Calculated properties

formula	space group	system	functional	remark	result
Sr3Ag3In8	Immm, No. 71	-	r2SCAN+rVV10	-	E_form -0.42 eV atom⁻¹
SrMn(SeO3)2	P21/c, No. 14	-	r2SCAN+U	-	largest atomic magnetic moment 4.18 μB; magnetic polarization J 0.00 T; lowest energy among non-FM spin configurations, referenced to FM -5 meV per magnetic atom
NaGdSe2	R-3m	-	an estimate of Ce³⁺'s light (PBEsol ΔSCF and a learned potential's force constants)	-	Ce(III) luminescence Stokes shift (est.) 0.19 eV; predicted full width at half maximum of each of the two Ce³⁺ emission sub-bands at 300 K 169 meV
SnSi3(110) surface	P-4m2, No. 115	-	r2SCAN+rVV10	-	ionisation energy 4.86 eV
BaPtSi2	Pmmn, No. 59	-	DFT-r2SCAN	-	E_form -0.80 eV atom⁻¹
Ba2Ca2As2O	I4/mmm, No. 139	-	r2SCAN+rVV10	-	mean atomic volume 26.6 A^3/atom
Cs24Pr7LuO24(11-2) surface	Cm, No. 8	-	DFT-r2SCAN	perhaps lowered by a distortion	γ_surf 0.22 J m-2
Sc5Si4	Pnma	-	DFT-PBEsol	-	E_form -0.84 eV atom⁻¹
Mn3ClF5	Cmmm, No. 65	neutral missing Mn atom (v_Mn)	r2SCAN+U	-	total magnetic moment change ΔM upon vacancy formation 5 μB
Hg4ZnTeSe4	I-4m2, No. 119	-	r2SCAN+rVV10	-	net magnetization 0.00 Bohr magnetons per atom
Zr3SiN2	P63/mmc, No. 194	-	DFT-r2SCAN	-	computed band gap 0.00 eV
Fe2Co3Ge	P-3m1, No. 164	-	DFT-r2SCAN	-	theoretical density 8.65 g/cm^3; decomposition energy (negative if stable) 1 meV/atom; atomization energy per atom 4.76 eV atom⁻¹; electronic DOS g(E_F) 0.20 per eV per atom
reidite (ZrSiO4)	I41/a	neutral Si vacancy	DFT-r2SCAN	-	total magnetic moment change ΔM upon vacancy formation 0.00 μB
defect chalcopyrite ZnGa2Te4	I-4	-	G₀W₀@r2SCAN (with r2SCAN's spin-orbit coupling added)	-	computed ΔE_g (direct minus fundamental, SOC-corrected G0W0) 0.14 eV
Mg4Ag3Sn	Im-3m, No. 229	-	DFT-r2SCAN	-	E_form -0.16 eV atom⁻¹
BaIrSi	P213, No. 198	-	DFT-r2SCAN	-	bulk modulus 84 GPa